DFT results

Ca3MgSe4 in Pm-3m by r2SCAN -> volume 25.0 Å³ per atom
MgZn2O3 in I-4m2, at 10 GPa by rigid-ion Morse (force field) -> volume 11.1 Å³ per atom
Sc3Mn2Pd in P4/mmm by HSE06 -> volume 19.7 Å³ per atom
triclinic Hf2S4BrCl3 in P1, #1 by r²SCAN+D3(BJ) -> volume 24.1 Å³ per atom
trigonal TlHgInCl6 in P312, #149 by PET-MAD-S 1.6 (machine-learned potential) -> volume 31.4 Å³ per atom
Ge3C in R-3m by LDA -> volume 16.4 Å³ per atom
NiAs-type AlAs in P63/mmc by GFN1-xTB (tight binding) (remark: doubtful: it relaxed to a cell whose proportions differ from the given one's by over 8%) -> volume 16.8 Å³ per atom; vs expt.: AlAs (F-43m): volume 22.67 Å³/atom (diffraction)
rhombohedral Ba2CuZn in R3m, #160, at p = 3 GPa by r²SCAN+D3(BJ) -> volume 29.9 Å³ per atom
sodalite-type Sr4Al6O12Te by LC-ωPBE -> volume 18.0 Å³ per atom
orthorhombic VRuRhPt in Pmmm, #47 by PET-OMat-S (machine-learned potential) -> volume 14.0 Å³ per atom
orthorhombic Co2PtNiAlSi in I212121, #24, biaxially strained by -1% in the (100) plane by PET-OMAD-S (machine-learned potential) -> volume 13.1 Å³ per atom
monoclinic WAlS4 in C2/m, #12 by r²SCAN+SOC -> volume 19.0 Å³ per atom
trigonal InAlPAs in P3m1, #156 by GFN1-xTB (tight binding) -> volume 23.7 Å³ per atom
tetragonal NaLiAl2Te4 in I-4, #82 by LDA -> volume 30.8 Å³ per atom
orthorhombic YSc2InN4 in Cmmm, #65, biaxially strained by -0.5% in the (001) plane by sX-LDA -> volume 12.0 Å³ per atom
rhombohedral Zr3TiS8 in R-3m, #166 by vdW-DF2 -> volume 24.3 Å³ per atom